SevenNet-0 (machine-learned potential) run on CSi3 in P3m1, (0001) in-plane biaxial strain of -1% finished: atomic volume = 14.1 Å³ per atom
SevenNet-l3i5 (machine-learned potential) run on RbBe2BO3F2 in R32 finished: atomic volume = 13.2 Å³ per atom; vs expt.: volume 12.53 Å³/atom (293 K, diffraction)
PBE run on InAu in Fm-3m finished: atomic volume = 23.7 Å³ per atom
GFN1-xTB (tight binding) run on β-silicon nitride finished: atomic volume = 11.3 Å³ per atom; vs expt.: volume 10.40 Å³/atom (295 K, diffraction)
r2SCAN run on Cu2Co in Fm-3m finished: atomic volume = 14.1 Å³ per atom
GFN1-xTB (tight binding) run on ordered Sn0.5Ge0.5 in P6_3mc finished: atomic volume = 28.3 Å³ per atom
SevenNet-l3i5 (machine-learned potential) run on Ti12BCSi4 in P-62m, (0001) in-plane biaxial strain of -0.8% finished: atomic volume = 14.4 Å³ per atom
AM05 run on NaCl-type lithium hydride, (001) in-plane biaxial strain of -1% finished: atomic volume = 8.0 Å³ per atom; vs expt.: unstrained LiH (Fm-3m): volume 8.16 Å³/atom (diffraction)
PET-OMAD-S (machine-learned potential) run on ordered Hg0.5Zn0.5S0.5Se0.5 in R3m, (0001) in-plane biaxial strain of +1% finished: atomic volume = 24.0 Å³ per atom
PBE run on PdNi3Ge2Si2 in Pm finished: atomic volume = 13.7 Å³ per atom
SevenNet-0+D3(BJ) (machine-learned potential) run on NBT (NaBiTi2O6) in P4/mmm finished: atomic volume = 11.6 Å³ per atom
PBE run on Ta4GeC3 in P-43m finished: atomic volume = 16.3 Å³ per atom